{"compound": "CdCa2Sb2", "space_group": "Pnma", "system": "(001)-oriented surface, 8.7 Å slab", "method": "HSE", "calculated band gap Eg [eV]": 0.97}
{"compound": "ordered GaTe0.5Se0.5", "space_group": "P3m1", "system": "two-dimensional structure, layer count 3", "method": "LDA", "calculated band gap Eg [eV]": 0.54, "measured": "GaTe0.5Se0.5 (alloy, monoclinic, C2/m): band gap 1.8 eV (nanostructure, photoluminescence)"}
{"compound": "Zr3NbCu2", "space_group": "P4/mmm", "method": "HSE12s", "calculated band gap Eg [eV]": 0.00}
{"compound": "Cu2ZnHg3B2Se8", "space_group": "C2", "method": "evGW0@r2SCAN", "calculated band gap Eg [eV]": 0.55}
{"compound": "ordered PbS0.5Te0.5", "system": "two-dimensional structure", "method": "r²SCAN", "calculated band gap Eg [eV]": 1.37}
{"compound": "Ir3Ni", "space_group": "P-6m2", "system": "(11-20) surface, 8.1 Å film", "method": "BLYP", "calculated band gap Eg [eV]": 0.00}
{"compound": "FeF2", "space_group": "C2/m", "system": "(100) surface, 7.7 Å film", "method": "HSE", "remark": "not the ground state; doubtful", "calculated band gap Eg [eV]": 2.87}
{"compound": "TbNiAl2", "space_group": "Cmcm", "system": "(001) surface, 6.8 Å film", "method": "PBEsol+U+SOC", "calculated band gap Eg [eV]": 0.00}
{"compound": "Ru3Nb2Ti", "space_group": "P4/mmm", "system": "(110)-oriented surface, 6.4 Å slab", "method": "r²SCAN", "calculated band gap Eg [eV]": 0.00}
{"compound": "AlInSrGe2", "space_group": "P3m1", "system": "(11-20)-oriented surface, 6.5 Å slab", "method": "HSE", "calculated band gap Eg [eV]": 0.15}
{"compound": "Al2InC", "space_group": "C2/m", "method": "r²SCAN", "calculated band gap Eg [eV]": 0.00}
{"compound": "Sn2BaTe3", "space_group": "C2/c", "system": "(010)-oriented surface, 9.9 Å slab", "method": "HSE", "calculated band gap Eg [eV]": 1.27}
{"compound": "NaO", "space_group": "P6_3/mmc", "system": "(11-20)-oriented surface, 3.7 Å slab", "method": "HSE", "calculated band gap Eg [eV]": 2.41}
{"compound": "Sc3SiN", "system": "(100)-oriented film, approximately 9 Å thick, indexed in the ordered unit cell, with Ga on the outermost Sc sites", "method": "optB88-vdW", "calculated band gap Eg [eV]": 0.00}
{"compound": "Zr4Co", "space_group": "Ibam", "system": "(010) surface, 12.6 Å film", "method": "HSE", "calculated band gap Eg [eV]": 0.00}
{"compound": "Y3PSb2", "space_group": "I4/mmm", "system": "(001) surface, 8.9 Å film", "method": "HSE", "calculated band gap Eg [eV]": 0.00}